DFT results

rutile tin(IV) oxide [P42/mnm], -1.5% strain applied along the [001] axis; rigid-ion Morse (force field) (remark: without LO-TO splitting); highest phonon wavenumber at q = 0 (without LO–TO splitting): 860 1/cm; vs experimental value: unstrained SnO2 (rutile, P42/mnm): highest zone-centre phonon 782 cm⁻¹ (single crystal, B2g)
Fe2CoNi [P4/mmm], using the Fe2CoPd cell parameters; DFT-PBE; calculated energy gap: 0.00 eV
cubic perovskite caesium calcium chloride; DFT-r2SCAN; calculated energy gap: 6.14 eV
TiRuO4 [P21/c], (010) biaxial strain, ε = +2%; DFT-PBE; DOS near E_F (about ±0.4 eV): 0.656 states/eV per atom; spin polarisation near the Fermi level: -17.15 %; largest local spin magnetic moment μ_spin: 0.302 μ_B; strain energy E_s: 9.227 meV atom⁻¹; mean in-plane normal stress in the tension-positive convention: 7.370 GPa
Ag2PbSnS4 [C2/m]; DFT-PBEsol; atomic volume: 20.2 Å³/atom
K3ClBr2 [P-6m2], using the Tl3ClBr2 cell parameters; DFT-PBEsol (remark: without LO-TO splitting); highest phonon wavenumber at q = 0 (without LO–TO splitting): 172 1/cm
GaVC2 [P63mc]; PET-OMat-S (machine-learned potential); atomic volume: 12.3 Å³/atom
Hf3GeSi2N8 [Pm]; GLLB-SC (remark: doubtful); harmonic mean of the directional hole effective masses: 2.822 m0
NbTaN2 [P-3m1]; DFT-r2SCAN; DOS near E_F (about ±0.2 eV): 0.249 states/eV per atom; average electron speed at the Fermi level: 4.602 10⁵ m/s
Mn2CoMoO6 [R3]; PBE+U; unit-cell edge length a: 5.323 angstrom; c-axis lattice parameter: 14.03 angstrom
stannite Cu2MnSnS4 [I-42m], +1.5% biaxial strain in the (100) plane; DFT-PBE; DOS near E_F (about ±0.2 eV): 0.112 states/eV per atom; spin polarisation near the Fermi level: 18.66 %; largest local spin magnetic moment μ_spin: 4.128 μ_B; strain energy E_s: 1.681 meV atom⁻¹; mean in-plane normal stress in the tension-positive convention: 0.935 GPa; vs experimental value: unstrained Cu2MnSnS4 (I-42m): ordered moment 4.28 μB (single crystal, for Mn, 2 K, single-crystal neutron diffraction)
Ti7C3N4 [R3m]; DFT-r2SCAN; unit-cell edge length a: 3.020 angstrom; c-axis lattice parameter: 51.88 angstrom; ρ: 5.192 g/cm3; ⟨d_NN⟩: 2.125 angstrom; min. Ti–1NN distance: 2.110 angstrom; maximum distance from Ti to its first-shell neighbors: 2.168 angstrom
Li3ScF2Cl4 [I4/mmm]; DFT-r2SCAN; atomic volume: 25.0 Å³/atom
TiMoTe4 [P-6m2], shear strain of +1.5% between the [1-100] and [11-20] directions; DFT (LDA); DOS near E_F (about ±0.2 eV): 0.364 states/eV per atom
PtNiSi [F-43m]; DFT-r2SCAN; DOS near E_F (about ±0.2 eV): 0.587 states/eV per atom; average electron speed at the Fermi level: 6.908 10⁵ m/s
MoSeTe, two-dimensional structure; DFT-HSE06; calculated energy gap: 1.76 eV